Simulation summary

crystal	symmetry	case	method	remark	result	observed
Pt2Cu	Pnma	(001) surface, 16.2 Å film	DFT-PBEsol	-	D(E) averaged from about 0.2 eV below to about 0.2 eV above E_F 0.919 states/eV per atom	-
Y4Al2O	I4/mmm	-	DFT-PBEsol	-	D(E) averaged from about 0.2 eV below to about 0.2 eV above E_F 0.612 states/eV per atom; Hill shear modulus 32.98 GPa; isotropic Young's modulus in the Voigt–Reuss–Hill (VRH) scheme 85.85 GPa; elastic stiffness constant C11 154.3 GPa; elastic stiffness constant C12 43.32 GPa; elastic stiffness constant C13 36.31 GPa	-
Ru2AgCu3	Amm2	(010) surface, 5.0 Å film	DFT-HSE06	-	D(E) averaged from about 0.2 eV below to about 0.2 eV above E_F 0.505 states/eV per atom	-
Ba3Cu2O6(1 0 1) surface	I4/mmm	7.7 Å film	DFT-PBEsol	-	D(E) averaged from about 0.2 eV below to about 0.2 eV above E_F 0.843 states/eV per atom	-
HfZr2(0 0 1) surface	Cmcm	10.1 Å film	GAM	-	D(E) averaged from about 0.2 eV below to about 0.2 eV above E_F 1.496 states/eV per atom	-
NaCl-type PuBi	-	-	DFT-PBEsol	not the ground state	D(E) averaged from about 0.2 eV below to about 0.2 eV above E_F 4.611 states/eV per atom; mean Fermi velocity ⟨v_F⟩ 0.686 10⁵ m/s; spin polarization near the Fermi level 95.28 %; largest on-site spin moment 4.942 Bohr magnetons	ordered moment = 0.5 μB (for Pu)
Pt2Te	P63/mmc	-	SCAN+rVV10	-	D(E) averaged from about 0.2 eV below to about 0.2 eV above E_F 0.443 states/eV per atom	-
VCu2	P6/mmm	(10-10) surface, 10.7 Å film	rev-vdW-DF2	-	D(E) averaged from about 0.2 eV below to about 0.2 eV above E_F 0.973 states/eV per atom	-